DFT results

KIF6 (R-3) by DFT (PBEsol) (remark: without LO-TO splitting) → highest zone-center phonon frequency 559 cm⁻¹
NaRbBi2Se4 (C2) by DFT (PBEsol) (remark: without LO-TO splitting) → highest zone-center phonon frequency 169 cm⁻¹
4H-ZnS (P63mc), +2.25% shear strain between [1-100] and [11-20] by DFT (PBEsol) (remark: without LO-TO splitting) → highest zone-center phonon frequency 338 cm⁻¹ [experimental value: unstrained ZnS (F-43m): highest zone-centre phonon = 277.5 cm⁻¹ (16 K, Raman scattering)]
monoclinic Hg₄Be₂TeSe₅ (Cm), -3% biaxial strain parallel to (001) by DFT (PBEsol) (remark: without LO-TO splitting) → highest zone-center phonon frequency 527 cm⁻¹
tetragonal Cu₂MgGeO₄ (I-4) by r2SCAN meta-GGA (remark: without LO-TO splitting) → highest zone-center phonon frequency 714 cm⁻¹
rhombohedral Sc₂SbAsO₆ (R3m), +0.8% biaxial strain parallel to (10-10) by HSE06 hybrid DFT (remark: without LO-TO splitting) → highest zone-center phonon frequency 767 cm⁻¹
Sc2InYN4 (R3m) by PET-OMat-S (machine-learned potential) (remark: without LO-TO splitting) → highest zone-center phonon frequency 600 cm⁻¹
orthorhombic MgCd₃SeTe₃ (Pmm2) by PET-OMAD-S (machine-learned potential) (remark: without LO-TO splitting) → highest zone-center phonon frequency 252 cm⁻¹
monoclinic YHOSe (P2₁/m), -3% biaxial strain parallel to (001) by r2SCAN meta-GGA (remark: without LO-TO splitting) → highest zone-center phonon frequency 3652 cm⁻¹
scheelite SrWO4 (I41/a), -0.75% uniaxial strain along [110] by DFT (PBEsol) (remark: without LO-TO splitting) → highest zone-center phonon frequency 916 cm⁻¹ [experimental value: unstrained SrWO4 (I41/a): highest zone-centre phonon = 921 cm⁻¹ (room-temperature Raman scattering)]
VWSi2C4 (P3m1) by PET-OMAD-S (machine-learned potential) (remark: without LO-TO splitting) → highest zone-center phonon frequency 795 cm⁻¹
tetragonal ZrIn₂MgN₄ (I-42m) by PET-OMat-S (machine-learned potential) (remark: without LO-TO splitting) → highest zone-center phonon frequency 664 cm⁻¹
tetragonal AgZr₂Mg₂ (I4/mmm) by DFT (PBEsol) (remark: without LO-TO splitting) → highest zone-center phonon frequency 231 cm⁻¹
tetragonal Rh₂LaB₂N (I4/mmm) by DFT (PBEsol) (remark: without LO-TO splitting) → highest zone-center phonon frequency 1159 cm⁻¹
MnRhPtAl (F-43m) by HSE06 hybrid DFT (remark: without LO-TO splitting) → highest zone-center phonon frequency 277 cm⁻¹
orthorhombic ZnRh₂Pt (Cmmm) by r2SCAN meta-GGA (remark: without LO-TO splitting) → highest zone-center phonon frequency 241 cm⁻¹
orthorhombic PtLi₂S₂ (Cmc2₁) by DFT (PBEsol) (remark: without LO-TO splitting) → highest zone-center phonon frequency 363 cm⁻¹
rhombohedral Lu₄Ba₃O₉ (R3), +2.4% biaxial strain parallel to (10-10) by DFT (PBEsol) (remark: without LO-TO splitting) → highest zone-center phonon frequency 642 cm⁻¹
scheelite WCaO₄ by PET-OMat-S (machine-learned potential) (remark: without LO-TO splitting) → highest zone-center phonon frequency 855 cm⁻¹ [experimental value: highest zone-centre phonon = 910 cm⁻¹ (spontaneous Raman)]
PdAg3Zn4 (P4/mmm) by r2SCAN meta-GGA (remark: without LO-TO splitting) → highest zone-center phonon frequency 176 cm⁻¹
monoclinic GaInSSe₂ (Cc), -1% biaxial strain parallel to (010) by r2SCAN meta-GGA (remark: without LO-TO splitting) → highest zone-center phonon frequency 382 cm⁻¹
monoclinic Bi₂RbCsS₄ (C2) by HSE06 hybrid DFT (remark: without LO-TO splitting) → highest zone-center phonon frequency 316 cm⁻¹
tetragonal AlFeHfMo (P4mm) by SevenNet-0 (machine-learned potential) (remark: without LO-TO splitting) → highest zone-center phonon frequency 312 cm⁻¹
tetragonal SnZn₂AuSr (I4mm) by PET-MAD-S 1.6 (machine-learned potential) (remark: without LO-TO splitting) → highest zone-center phonon frequency 164 cm⁻¹